Calculated properties

formula	symmetry	case	method	volume [Å³ per atom]	measured
C6H8FNO2	P41, #76	-	SevenNet-0+D3(BJ) (machine-learned potential)	8	volume 8.45 Å³/atom (150 K, diffraction)
ZrSi7C3Ge5	R3m, #160	-	GGA-PBEsol	18	-
CrPt5	P4/mmm, #123	-	MACE-MPA-0 (machine-learned potential)	15	-
A15 Nb3Si	Pm-3n	+1.2% biaxial strain in the (111) plane	r²SCAN	17	unstrained Nb3Si (Pm-3m): volume 18.79 Å³/atom (diffraction)
LiGeBiTe3	P3m1, #156	-	HSE	29	-
FeRh2Ga3	P4/mmm, #123	-	optB86b-vdW	13	-
LaAlO3	Imma, #74	-	PET-OMat-S (machine-learned potential)	11	LaAlO3 (Pm-3m): volume 11.08 Å³/atom (diffraction)
Rh3NiAl4	P4/mmm, #123	-	MS1	13	-